Simulation summary

Formula  Symmetry  Case  experimental value  Theory  Remark  Result
S2SnSr  R-3m  -  -  LDA  doubtful: it includes the strain energy of another functional's geometry  energy of formation -1.35 eV per atom
CoSn2  I4/mcm  +1.2% [100] uniaxial strain  -  HSE06  -  calculated band gap 0.00 eV
ordered GaP0.4As0.4Sb0.2  R3m  ε_biax = +1% in the (10-10) plane  -  HSE06  -  calculated band gap 0.35 eV
Al2BGa2P5  R3m  ε_biax = +0.5% in the (10-10) plane  -  GGA-PBEsol  doubtful  mean electronic relative permittivity 9.785; long-wavelength refractive index (mean over directions) 3.128
F4Nb  I4/mmm  -  -  r²SCAN+rVV10  -  volume 12.9 Å³ per atom
As2Hf  P4/nmm  -  -  revTPSS  doubtful: it includes the strain energy of another functional's geometry  energy of formation -0.83 eV per atom
FeO3Ti  Amm2  -  FeO3Ti (ilmenite, R-3): formation enthalpy -1232 kJ/mol, or -2.5538 eV/atom (298 K)  BLYP  doubtful: it includes the strain energy of another functional's geometry  energy of formation -2.38 eV per atom
WV2C3  Cm  -  -  GGA-PBEsol  -  density of states within about 0.2 eV of the Fermi level 0.833 states/eV per atom; shear modulus (Hill average) 184.6 GPa; Young's modulus (Hill average) 467.3 GPa; Drude plasma energy (mean over directions) 4.203 eV; resistivity times mean free path, ρλ (mean over directions) 8.264 10⁻¹⁶ Ω m²; Poisson's ratio (Hill average) 0.266
AlC2Mo2V  P63/mmc  -  -  r²SCAN  -  resistivity at 300 K 32.4 μΩ cm
ordered Ba1.5Sr0.5Zn0.5Cd0.5  Amm2  -  -  GGA-PBEsol  -  longitudinal speed of sound in a polycrystal 2.623 km/s; transverse speed of sound in a polycrystal 1.564 km/s; elastic Debye temperature 149.9 K
BeHg4S5  I-4  -  -  MS1  -  energy of formation -0.31 eV per atom
CoMn3  Pm-3m  -  -  LAK  doubtful: a missing or small moment may come from starting with too little spin, or none  energy of formation 1.00 eV per atom
AlSb4Y3  R3m  -  -  HSE06  -  calculated band gap 1.49 eV
Cu5Ag  F-43m  -  -  HSE06  -  lowest optical phonon at the zone centre (negative if imaginary) 41.74 cm⁻¹
wolframite-type GaTaO4  P2/c  +1.2% biaxial strain in the (001) plane  -  HSE06  -  calculated smallest direct gap 5.401 eV; energy relative to the unstrained cell 3.479 meV/atom; mean in-plane stress, positive in tension 4.288 GPa
CuSiV2  P4/mmm  -  -  revTPSS  -  energy of formation -0.32 eV per atom
AlCrH6  R-3  -  -  HSE06  -  volume 8.5 Å³ per atom
Ga2NiRh3  P-3m1  shear strain of +2.25% between the [0001] and [11-20] directions  -  PET-OMat-S (machine-learned potential)  without LO-TO splitting  top optical phonon 233 cm⁻¹
Sr3CuAg2As3  R32  -  -  r²SCAN  -  volume 24.4 Å³ per atom
cubic Laves phase Ir2Y  -  -  formation enthalpy -178 kJ/mol (give or take 0.029, by direct-synthesis calorimetry)  rMS-RPBEl  -  energy of formation -0.79 eV per atom
LaSi2Al2  I4/mmm  on the lattice of LaGa2Al2  -  HSE06  -  density of states within about 0.2 eV of the Fermi level 0.471 states/eV per atom
Cu2GeHgSeTe3  Cm  -  -  GGA-PBEsol  -  density of states within about 0.4 eV of the Fermi level 0.150 states/eV per atom; highest zone-centre vibration of the computed cell 232.9 cm⁻¹
HfRh  Pm-3m  -  volume 16.80 Å³/atom (diffraction)  MS2  -  volume 17.0 Å³ per atom
Ta2Nb4Mo3W3  Cm  -  -  HSEsol  -  density of states within about 0.4 eV of the Fermi level 0.607 states/eV per atom; energy of mixing from TaNb2Mo3 and TaNb2W3 in the P2/m structure -1.818 meV/atom